Calculated properties

[SevenNet-0 (machine-learned potential)] Cd4SSe2Te [Cm]: formation energy per atom = -0.59 eV per atom
[revTPSS] ScZrRuIr [F-43m]: formation energy per atom = -0.81 eV per atom
[PET-OMat-S (machine-learned potential)] MgYSn2 [P4/mmm], strained +1.5% in shear between [001] and [110]: strain energy = 0.428 meV atom⁻¹, τ_shear = 0.362 GPa
[MS0] CaSiN2 [I-42d]: electron effective mass = 1.29 m₀
[DFT (PBEsol)] MgSc3Mn2 [P4/mmm]: D_calc = 4.105 g/cm3, average nearest-neighbor distance = 2.789 Å, length of lattice vector a = 3.158 Å, c = 10.91 Å, average Mn-site bond length (8 nearest neighbors) = 2.723 Å
[DFT (PBEsol)] CSi9 [I-4]: minimum optical phonon frequency ω_min at the Γ point (imaginary modes negative) = 179.5 cm⁻¹
[DFT (LDA)] HfSn3S3Se5 [P3m1], +1.5% axial strain in the [11-20] direction: computed energy gap = 0.35 eV
[DFT (PBEsol)] BaHfSiO5 [C2/c]: length of lattice vector a = 7.017 Å, cell parameter along the b axis = 9.344 Å, c = 7.537 Å, D_calc = 6.242 g/cm3, average nearest-neighbor distance = 1.843 Å, lattice parameter β (conventional cell) = 114.1 °
[hybrid DFT (HSE06)] Ge2NiF6 [P-3]: computed energy gap = 4.89 eV
[DFT (PBEsol)] Hf2NiAl3 [R-3m]: ρab (phonon-limited, 300 K) = 44.44 micro-ohm cm, phonon-limited resistivity along the c axis at 300 K = 25.90 micro-ohm cm, λe-ph = 0.361, mean free path of electrons at 300 K = 4.412 nm
[DFT (PBEsol)] Sr2Pd3In [R-3m]: atomic volume = 21.2 A^3/atom
[hybrid DFT (HSE06)] YAl3N4 [I-42m]: computed energy gap = 3.72 eV
[hybrid DFT (HSE06)] Mg3PtZn3Ge2 [P-62m]: formation energy per atom = -0.34 eV per atom
[HSE03] AuAg4In [P2/m]: computed energy gap = 0.00 eV
[PET-OMAD-S (machine-learned potential)] Be4SiGe [R-3m]: stiffness matrix element C44 = 37.73 GPa, Poisson's ratio νH in the Hill approximation = 0.284, aggregate compressional wave velocity VP = 7.034 km/s, vt (polycrystal) = 3.866 km/s, Debye temperature from elastic constants = 554.2 K
[hybrid DFT (HSE06)] rhombohedral barium titanate [R3m], +1% biaxial strain parallel to (10-10): computed energy gap = 3.76 eV [measured: unstrained BaTiO3 (P4mm): band gap = 3.1 eV (bulk)]
[r2SCANh] In2Al2As3Sb [R3m]: computed energy gap = 0.40 eV
[hybrid DFT (HSE06)] AgBiF4 [I41/amd]: computed energy gap = 4.92 eV
[DFT (LDA)] hexagonal diamond silicon, -1.5% biaxial strain parallel to (10-10): strain energy = 6.103 meV atom⁻¹, average in-plane stress (σxx + σyy)/2 (tensile > 0) = -3.337 GPa
[HSE12s] ScZrSiGeAs2 [Pmm2]: atomic volume = 18.5 A^3/atom
[DFT (PBEsol)] BaAuGa3 [I4mm]: atomic volume = 22.0 A^3/atom
[DFT (r2SCAN)] RbLi2ScAs2 [P-3m1]: computed Eg (direct) = 1.262 eV
[DFT (r2SCAN)] La2Br4ICl [Amm2], +2.4% shear strain between [010] and [100]: static dielectric constant ε0 = 8.8
[hybrid DFT (HSE06)] Y2FeZnC [P4/mmm], +3.6% axial strain in the [110] direction: minimum optical phonon frequency ω_min at the Γ point (imaginary modes negative) = 49.88 cm⁻¹
[DFT (r2SCAN)] IrCuAl2 [P-6m2]: DOS near EF (about ±0.2 eV) = 0.521 states/eV per atom, Fermi velocity averaged over the Fermi surface = 5.190 10⁵ m/s, Drude plasma energy ħω_p averaged over directions = 6.667 eV, unscreened plasma energy in the basal plane = 5.832 eV, c-axis Drude plasma frequency = 8.082 eV, direction-averaged ρλ = 8.117 10⁻¹⁶ Ω m²
[DFT (LDA)] Ga4BP4Sb [R3m], 6 GPa: atomic volume = 18.3 A^3/atom
[DFT (PBEsol)] Bi2Se3 (bismuth selenide) [R-3c], in the Bi2S3 lattice (remark: without LO-TO splitting): highest-frequency Γ mode without LO–TO splitting = 205 cm⁻¹ [measured: unstrained Bi2Se3 (rhombohedral tetradymite, R-3m): highest zone-centre phonon = 178.2 cm⁻¹ (single crystal, 10 K, Raman scattering)]
[DFT (PBEsol)] LaCu4In2 [I4/mmm], in the LaPd4In2 lattice: DOS near EF (about ±0.2 eV) = 0.381 states/eV per atom
[PET-OMat-S (machine-learned potential)] SrPdAu4 [P-6m2]: stiffness matrix element C44 = 29.63 GPa, Poisson's ratio νH in the Hill approximation = 0.349, aggregate compressional wave velocity VP = 3.269 km/s, vt (polycrystal) = 1.574 km/s, Debye temperature from elastic constants = 190.3 K
[rSCAN] LaYV2O8 [I-4] (remark: doubtful: it includes the strain energy of another functional's geometry): formation energy per atom = -3.24 eV per atom
[DFT (r2SCAN)] MgScZr2N [P4/mmm]: computed energy gap = 0.00 eV
[DFT (PBEsol)] La2Cu2Zn [Immm]: aggregate compressional wave velocity VP = 3.466 km/s, vt (polycrystal) = 1.566 km/s, Debye temperature from elastic constants = 190.8 K